Calculated properties

Q: What does DFT-LDA give for trigonal Al2PCl in P3m1, no. 156?
A: The theoretical energy band gap is 0.54 eV.

Task: estimate the PBE+D3(BJ) result for trigonal Se in P3221 (at 3 GPa).
Answer: a-axis lattice constant 3.871 Å, unit cell dimension c 5.157 Å, ρ_calc 5.878 g/cc, mean nearest-neighbor separation 2.463 Å, distance from selenium to the closest atom in its first coordination shell 2.463 Å and longest Se–neighbour distance in the first coordination sphere 2.463 Å
Measurements on Se (hexagonal (hP3), P3121) at ambient pressure find a = 4.366, c = 4.959 Å. Measurements on Se (hexagonal (metallic), P3121) at ambient pressure find a density of 4.79 g/cm³.

Task: estimate the MACE-MPA-0 (machine-learned potential) result for hexagonal lithium manganese vanadium oxide (Li2MnV3O8) in P63mc, no. 186.
Answer: volume 10.9 Å³/atom

Task: estimate the LAK result for monoclinic lead titanium tin oxide (Pb3Ti2SnO9) in Pm, no. 6.
Answer: volume 13.5 Å³/atom

Task: estimate the LAK result for monoclinic molybdenum chromium oxide (MoCr3O8) in P2/m, no. 10 (-2.4% uniaxial strain along [001], other dimensions held).
Answer: DOS within ~0.4 eV of EF 0.263 states/eV per atom, spin polarization near EF 78.94 % and maximum local spin moment 2.540 μ_B

Task: estimate the DFT-LDA result for aluminum nitride (AlN) (remark: without LO-TO splitting).
Answer: top zone-centre optical mode 730 cm⁻¹
In the lab, AlN (F-43m) shows a highest zone-centre phonon of 646 cm⁻¹ (film, infrared spectroscopic ellipsometry).

Task: estimate the DFT (PBE) result for HfSi6C4Ge3 in R3m.
Answer: ρ_calc 4.901 g/cc, mean nearest-neighbor separation 2.076 Å, a-axis lattice constant 3.089 Å, unit cell dimension c 75.40 Å and average nearest-neighbor distance at the 10-coordinate Hf site 2.981 Å

Q: What does PW91 give for tetragonal Mn-Pt-Ni compound Mn3Pt3Ni2 in P4mm, no. 99 (remark: not the ground state)?
A: The magnetization M is 1.46 μB/atom.

Q: What does LDA (VWN) give for TiVGe2 in Pmmm (at 3 GPa)?
A: The DOS within ~0.2 eV of EF is 0.719 states/eV per atom.

Q: What does r2SCAN meta-GGA give for Ba3Ir2NiO9 in P63/mmc?
A: The magnetization M is 0.00 μB/atom.

Task: estimate the DFT (PBEsol) result for hexagonal ordered K0.5Li0.5Te in P63/mmc, no. 194.
Answer: enthalpy of formation -0.65 eV per atom

Q: What does DFT-LDA give for a sheet of Bi2Te3 (+1.5% biaxial strain in its plane)?
A: The E_vac − E_VBM is 5.68 eV.

Task: estimate the DFT-LDA result for an atomically thin sheet of zirconium titanium tin telluride (ZrTiSnTe6).
Answer: DOS within ~0.2 eV of EF 0.405 states/eV per atom

Task: estimate the GFN1-xTB (tight binding) result for rhombohedral ordered AlP0.6As0.4 in R3m, no. 160.
Answer: single-crystal elastic constant C44 28.63 GPa

Task: estimate the r2SCAN meta-GGA result for PbTi2SnO6 in P4/mmm (remark: doubtful: it includes the strain energy of another functional's geometry).
Answer: enthalpy of formation -2.43 eV per atom

Task: estimate the DFT (PBE) result for Co4HfZrGe4 in Cmmm.
Answer: volume 14.7 Å³/atom

Task: estimate the DFT (PBE) result for orthorhombic zirconium molybdenum niobium nitride (ZrMo2Nb2N5) in Imm2, no. 44.
Answer: enthalpy of formation -0.77 eV per atom

Task: estimate the DFT (PBE) result for hexagonal nickel gold cadmium germanide (Ni2Au2CdGe) in P-6m2, no. 187.
Answer: DOS within ~0.2 eV of EF 0.626 states/eV per atom

Q: What does r2SCAN+rVV10 give for trigonal Zr2Sn2S7Se in P3m1, no. 156 (at 0.5 GPa)?
A: The hole eff. mass (directional harmonic avg.) is 0.335 m_e.

Task: estimate the DFT (PBE) result for tetragonal BiSbO4 in P-4m2, no. 115.
Answer: a-axis lattice constant 3.681 Å, unit cell dimension c 5.888 Å, ρ_calc 8.216 g/cc, mean nearest-neighbor separation 2.172 Å, distance from antimony to the closest atom in its first coordination shell 2.068 Å and longest Sb–neighbour distance in the first coordination sphere 2.068 Å

Task: estimate the r2SCAN meta-GGA result for triclinic cadmium mercury zinc telluride (CdHgZnTe3) in P1, no. 1 (Cm order with 71% unlike pairs).
Answer: theoretical energy band gap 0.60 eV

Task: estimate the DFT (PBEsol) result for orthorhombic In4O4SSe in Pmmm, no. 47 (+2% biaxial strain in the (001) plane).
Answer: average in-plane normal stress (+ tensile, − compressive) 3.782 GPa

Q: What does r2SCAN meta-GGA give for orthorhombic palladium manganese oxide (PdMn2O4) in Pbam, no. 55?
A: The magnetization M is 0.00 μB/atom.

Task: estimate the DFT (PBEsol) result for trigonal Ge2Y2Te5 in P-3m1, no. 164.
Answer: hole eff. mass (directional harmonic avg.) 0.516 m_e